Within TM, LiYRhAs [F-43m] is found to have a formation energy of -0.79 eV/atom.
TaRuNiCu [Pmmm] (-2.4% biaxial strain in the (001) plane) was studied in LDA, where its density of states within about 0.2 eV of the Fermi level equals 0.167 states/eV per atom, its mean Fermi velocity equals 4.521 10⁵ m/s, its energy relative to the unstrained cell equals 22.89 meV/atom and its mean in-plane stress, positive in tension equals -12.47 GPa.
BaPbC4N4S4 [No. 5] was studied in SevenNet-l3i5 (machine-learned potential), where its lowest optical phonon at the zone centre (negative if imaginary) equals 29.96 cm⁻¹.
Within r2SCAN+rVV10, RbHg2InSe4 [I222] (remark: doubtful) is found to have a hole mass (harmonic mean over directions) of 1.364 m_e.
Within r2SCAN+D3(BJ)-ATM, high-temperature tetragonal NbPO5 (+1.6% biaxial strain in (100), no Poisson relaxation) is found to have a calculated smallest direct gap of 3.913 eV.
Within LDA, ScTaGa [No. 129] is found to have a volume of 18.3 Å³/atom.
Within r2SCAN+SOC, LuMoO4Br [No. 2] is found to have a calculated band gap of 2.37 eV.
Within r²SCAN, SrPdPt2O6 [No. 65] (biaxial ε∥ = +3%, (100) plane) is found to have a density of states within about 0.2 eV of the Fermi level of 0.174 states/eV per atom, an energy relative to the unstrained cell of 21.11 meV/atom and a mean in-plane stress, positive in tension of 8.606 GPa.
MoGeP [No. 129] was studied in vdW-DF-cx, where its density of states within about 0.2 eV of the Fermi level equals 0.782 states/eV per atom.
Cd4ZnS3Te2 [R3m] was studied in PBEsol, where its volume equals 27.1 Å³/atom.
HgZn4S3Te2 [Imm2] was studied in r²SCAN (remark: without LO-TO splitting), where its highest zone-center phonon frequency equals 293 cm-1.
Within HSE06, RbAu3Si [No. 160] (biaxial ε∥ = +1.5%, (11-20) plane) is found to have a volume of 24.1 Å³/atom.
Mg2YBiO6 [R3] was studied in PET-OMat-S (machine-learned potential), where its bulk modulus equals 123 GPa.
Within PBEsol, ordered Cd0.5Hg0.5Te [No. 160] is found to have a lowest optical phonon at the zone centre (negative if imaginary) of 19.31 cm⁻¹.
Experiment gives Pt (Fm-3m) a volume of 15.09 Å³/atom (diffraction). hcp Pt [P63/mmc] was studied in LDA, where its volume equals 14.9 Å³/atom.
ordered GaTe0.25Se0.25S0.5 [No. 8] (biaxial ε∥ = +2%, (100) plane) was studied in HSEsol, where its calculated band gap equals 1.19 eV.
Within CAM-B3LYP+SOC, In2Al2Sb3As [R3m] is found to have a calculated smallest direct gap of 2.302 eV.
VMoNbS6 [No. 8] was studied in PBEsol+DMFT, where its largest lasting moment of a d shell in the paramagnet equals 0.300 μB, its largest instantaneous moment of a d shell equals 1.781 μB and its mass enhancement of the quasiparticles equals 1.196.
ordered LaIn0.5Ga1.5Al2 [No. 38] (ε = +1.6% along [001], all other strain components zero) was studied in vdW-DF3-opt2, where its density of states within about 0.2 eV of the Fermi level equals 0.498 states/eV per atom.
AgInS2O8 [No. 12] was studied in rSCAN (remark: doubtful: it includes the strain energy of another functional's geometry), where its formation energy equals -1.48 eV/atom.
K2Mg3GeP4 [No. 21] was studied in PBEsol, where its lowest optical phonon at the zone centre (negative if imaginary) equals 60.39 cm⁻¹.
Within r²SCAN, CuInGeS4 [I-4] (on the lattice of CuInSiS4) is found to have a static dielectric constant of 9.4.
Within HISS, InGa2BP4 [No. 6] (using the InGa2BAs4 cell parameters) is found to have a calculated smallest direct gap of 1.327 eV.
ordered YBr2I0.5Cl0.5 [No. 8] was studied in MACE-MPA-0+D3(BJ) (machine-learned potential) (remark: without LO-TO splitting), where its highest zone-center phonon frequency equals 245 cm-1.